[r2SCAN] Ca₂Ru₃Ir₂B₄ in Fmmm: elastic shear modulus = 83 GPa, E = 216 GPa
[r2SCAN+rVV10] RbAuSe in Cmcm: elastic shear modulus = 8 GPa, E = 21 GPa
[r2SCAN+rVV10] stillwellite-type NdSiBO₅ in P3₁: elastic shear modulus = 83 GPa, E = 213 GPa
[r2SCAN] perovskite NaSbO₃: elastic shear modulus = 107 GPa, E = 259 GPa
[r2SCAN] NiRu₃Al₄ in Pmmm: elastic shear modulus = 121 GPa, E = 304 GPa
[r2SCAN] Ra₂Ge in Fm3̄m: elastic shear modulus = 11 GPa, E = 28 GPa
[r2SCAN] MnAl₂O₄ spinel in Fd3̄m: elastic shear modulus = 83 GPa, E = 218 GPa [experimental value: shear modulus = 88.7 GPa (single crystal, Brillouin scattering)]
[r2SCAN+rVV10] Ti₂SnO₆ in P3̄1m: elastic shear modulus = 121 GPa, E = 308 GPa
[r2SCAN+rVV10] Na₂ZnSiO₄ in Pc: elastic shear modulus = 33 GPa, E = 89 GPa
[r2SCAN] Cu₂SiS₃ in P2₁/c: elastic shear modulus = 26 GPa, E = 68 GPa
[r2SCAN] Ta₃Nb₇ in C2/m: elastic shear modulus = 40 GPa, E = 111 GPa
[r2SCAN+rVV10] LiMg₂GaSe₄ in Pmn2₁: elastic shear modulus = 17 GPa, E = 46 GPa
[r2SCAN] Lu₂Au₂In in P4/mbm: elastic shear modulus = 41 GPa, E = 108 GPa
[r2SCAN] Ta₄C₃ in R3m: elastic shear modulus = 174 GPa, E = 436 GPa
[r2SCAN] NbRhSi in Pnma: elastic shear modulus = 125 GPa, E = 319 GPa
[r2SCAN] Y4ZnS2 in Cmcm: elastic shear modulus = 37 GPa, E = 96 GPa
[r2SCAN] Ta3SnC in Cmcm: elastic shear modulus = 67 GPa, E = 180 GPa
[r2SCAN] Ag₂P₃ in C2/m: elastic shear modulus = 21 GPa, E = 57 GPa
[r2SCAN] CoScTe in F4̄3m: elastic shear modulus = 74 GPa, E = 184 GPa
[r2SCAN] α-Zr₂O(PO₄)₂: elastic shear modulus = 50 GPa, E = 125 GPa
[r2SCAN] La₃MgO in Pm3̄m: elastic shear modulus = 34 GPa, E = 86 GPa
[r2SCAN+rVV10] BiZn₂O₂(AsO₄) in Pnma: elastic shear modulus = 38 GPa, E = 103 GPa
[r2SCAN] Ba6Rh2Au in P-31m: elastic shear modulus = 8 GPa, E = 22 GPa
[r2SCAN] Ca₃Zn₂Ge₃ in Cmcm: elastic shear modulus = 38 GPa, E = 91 GPa
[r2SCAN+U] YWO₄ in Cmmm: elastic shear modulus = 82 GPa, E = 216 GPa
[r2SCAN+U] NbVO₄ in C2/m: elastic shear modulus = 53 GPa, E = 143 GPa
[r2SCAN] Y3Sb5O12 in I-43m: elastic shear modulus = 47 GPa, E = 116 GPa
[r2SCAN] Hf₂CuSi₂ in P4/mbm: elastic shear modulus = 95 GPa, E = 236 GPa
[r2SCAN] GeTeO₅ in P2₁: elastic shear modulus = 49 GPa, E = 123 GPa
[r2SCAN] rhombohedral Lu6MoO12 in R-3: elastic shear modulus = 72 GPa, E = 189 GPa
[r2SCAN] B2 RhZn: elastic shear modulus = 84 GPa, E = 221 GPa
[r2SCAN] MoZn₆ in Fm3̄m: elastic shear modulus = 53 GPa, E = 136 GPa